First-principles data

crystal & symmetry & case & lab value & theory & remark & result \\
\hline
ZnCu₂SiO₄ & C2/c, monoclinic & - & - & r2SCAN & - & magnetic moment 0.00 μB/atom \\
cotunnite-type calcium dihydride & - & - & - & HSE06 & - & calculated band gap 4.06 eV \\
complex of 3-fold coordinated F with an adjacent Si atom in HfO₂ at a chemical potential offset Δμ(O) = −3 eV & - & - & - & VASP (HSE06 single points, Freysoldt) & Fermi level 2 eV below the conduction edge & formation energy (E_form) 1.97 eV \\
InZnCsF₆ & Imma, orthorhombic & - & - & r2SCAN & - & volume per atom 17.2 Å3/atom \\
Co2MnGe & Fm-3m & - & - & r2SCAN & - & density 8.87 g cm⁻³; energy relative to competing phases -44 meV/atom; crystal binding energy relative to isolated atoms 4.41 eV per atom; density of states at the Fermi energy 0.31 per eV per atom \\
AuCd-type PtMo & - & (001)-oriented surface & - & r2SCAN+rVV10 & - & E_surf 2.79 J/m^2 \\
CdCs₂Br₆ & P2/m, monoclinic & - & - & HSE06 & - & calculated band gap 2.56 eV \\
ottemannite ditin trisulfide & Pnma, orthorhombic & (001)-oriented surface & - & r2SCAN+rVV10 & - & E_surf 0.22 J/m^2 \\
Hf₁₁CaRb₂N₁₆ & P2₁/c, monoclinic & - & - & r2SCAN & - & formation enthalpy -1.73 eV per atom \\
singly negative NV centre with tin on three back sites in zinc-blende SiC subjected to a lattice strain of (0, 0, −2) percent & - & - & - & r2SCAN energies of spin-polarised determinants & - & ES − ET 0.17 eV \\
Zn₂Ni₃Ge₂ & R-3m, rhombohedral & (0001)-oriented surface & - & PET-MAD, on a structure that it relaxed and DFT didn't & - & MLIP adsorption energy E_ads of H at the MLIP-relaxed geometry -0.13 eV; ΔE_ads of CH₃ (ML potential for both geometry optimisation and energy) 0.36 eV; ΔE_ads(H) − ΔE_ads(CH₃) (MLIP energies, MLIP-relaxed geometry) -0.49 eV \\
surface layer doped with gallium (2×10¹⁹ cm⁻³, initially 30 nm deep) in germanium with 1×10¹⁷ cm⁻³ background phosphorus after 10000 s of diffusion at 550 °C & - & - & - & VASP (LDA) & - & activated dopant concentration at the surface 2.00 10¹⁹ cm⁻³ \\
InTiAsO6 & P312 & compare: mixture & - & PBEsol & - & PBEsol equilibrium volume 10.86 Å3/atom; E_f (PBEsol) -1.994 eV per atom \\
YCo2B2 & I4/mmm & (001) surface, another cut, no spin & - & PBE & - & E_surf 1.99 J/m^2 \\
tetragonal pentatungsten trisilicide & - & - & - & r2SCAN & - & magnetic moment 0.00 μB/atom \\
Ga₈Co₂La & Pbam, orthorhombic & - & - & r2SCAN & - & magnetic moment 0.00 μB/atom \\
calcium magnesium silicide (CaMgSi) & Pnma, orthorhombic & - & volume = 22.93 Å³/atom (296 K, diffraction) & r2SCAN & - & volume per atom 22.8 Å3/atom \\
beta-Ni₄Mo & - & - & - & r2SCAN+rVV10 & - & formation enthalpy -0.04 eV per atom \\
sodium yttrium chloride (Na₃YCl₆) & R-3, rhombohedral & element: Na, temperature: 600, vacancies: 2 & - & PET-MAD corrected by r2SCAN+rVV10, by classical dynamics & the mean slope of a curved Arrhenius plot & activation energy for Na diffusion with 2% Na vacancies from MD with a DFT-corrected potential 0.75 eV \\
HgLi₂O₂ & I4/mmm, tetragonal & (110)-oriented surface & - & band alignment in G0W0 (on r2SCAN's bands) & - & IP (G0W0) 6.59 eV; EA (G0W0, most stable surface) 4.32 eV \\
In₃Pa & Pm-3m, cubic & - & - & r2SCAN+rVV10 & - & site magnetic moment (max.) 1.02 Bohr magnetons; magnetisation μ0M 0.00 T; magnitude of the spin polarisation P at the Fermi energy 0.0 %; lowest energy among non-FM spin configurations, referenced to FM -11.7 meV per magnetic atom \\
LaRu2B2 & Fddd & (111) surface & - & PET-MAD, on a structure that it relaxed and DFT didn't & - & MLIP adsorption energy E_ads of C at the MLIP-relaxed geometry 1.93 eV \\
Ta5B12 & R-3m & no spin & - & r2SCAN & - & density 10.78 g cm⁻³; crystal binding energy relative to isolated atoms 7.42 eV per atom; density of states at the Fermi energy 0.121 per eV per atom \\
lead metastannate (PbSnO₃) & R-3, rhombohedral & (0001)-oriented surface & - & r2SCAN+rVV10 & - & VBM depth below vacuum (semi-local functional) 5.19 eV; CBM depth below vacuum (semi-local functional) 1.78 eV \\
Mg2In & P-62m & - & - & r2SCAN & - & density 4.00 g cm⁻³; energy relative to competing phases -7 meV/atom; crystal binding energy relative to isolated atoms 2.07 eV per atom; density of states at the Fermi energy 0.32 per eV per atom \\
SnPtAc & P6₃/mmc, hexagonal & (0001)-oriented surface & - & r2SCAN+rVV10 & - & E_surf 1.24 J/m^2 \\
Rh/Ru(0001) (ε = +2%, T = 200 °C, p = 10 Pa) & - & - & - & our DFT code (PBE) & - & minimum exchange energy with the second layer 0.42 eV; energy barrier for O + H 1.27 eV; E_act for OH + H 0.84 eV; log10 t_clean (t_clean in seconds) 0.13 \\
Th₂BaAs₃ & P-3m1, trigonal & - & - & r2SCAN & - & density 7.57 g cm⁻³; crystal binding energy relative to isolated atoms 5.35 eV per atom; density of states at the Fermi energy 0.33 per eV per atom \\
wurtzite magnesium selenide & P6₃mc, hexagonal & - & MgSe (zinc blende, F-43m): band gap = 4.05 eV (300 K) & r2SCAN & - & calculated band gap 3.36 eV \\
Si: silicon with 2 B and 1 N added, and 2 Si removed, in charge state −1, structure b4ac69 & - & - & - & our DFT code (PBEsol) & - & energy relative to the initial configuration -0.34 eV \\
Be₂Ir₂Rh₂Mg & I4/mmm, tetragonal & - & - & r2SCAN & - & magnetic moment 0.00 μB/atom \\
NbFeRa₂O₆ & I4/mmm, tetragonal & - & - & r2SCAN & - & formation enthalpy -2.75 eV per atom \\